First-principles data

tetragonal V₇Pd in I4/mmm was studied in SCAN+rVV10, where its mean density of states in a window of roughly ±0.2 eV centred on EF equals 0.817 states/eV per atom. Within MACE-MPA-0 (machine-learned potential), tetragonal Y₆Co₄AgAu in I4/mmm is found to have a bulk modulus B of 78 GPa. delta-AuSn in P6₃/mmc was studied in r2SCAN+SOC, where its V/N equals 22.8 Å^3/atom. Experimentally, AuSn (P63/mmc) has a volume of 22.35 Å³/atom (diffraction). Fe3Pt2PdNi6 in Pmm2 was studied in DFT-HSE06, where its computed band gap equals 0.00 eV.